Formula; Space group; System; Theory; Cell volume per atom [Å3/atom]; measured
Cl2 Cr1 F1; No. 71; -; rev-vdW-DF2; 18.7; -
C16H2Br2F10N4; No. 2; 2 GPa; r2SCAN+D4; 11.0; C16H2Br2F10N4 (P-1) at ambient pressure: volume 12.45 Å³/atom (100 K, diffraction)
Bi4 Lu2 O9; No. 12; -; MACE-MPA-0 (machine-learned potential); 15.9; -
Al1 Mg1 Zr6; No. 38; -; PET-OMAD-S (machine-learned potential); 20.9; -
ZrNb2CrC4; R3m; -; r2SCAN; 11.1; -
RbMoTeO6; P-31m; -; PBEsol; 16.9; -
Ba1 P4 Re4 Y1; No. 123; 3 GPa; MACE-MPA-0 (machine-learned potential); 18.4; -
Ir1 Ni5 Ta1 Ti1; No. 25; -; r2SCAN; 12.3; -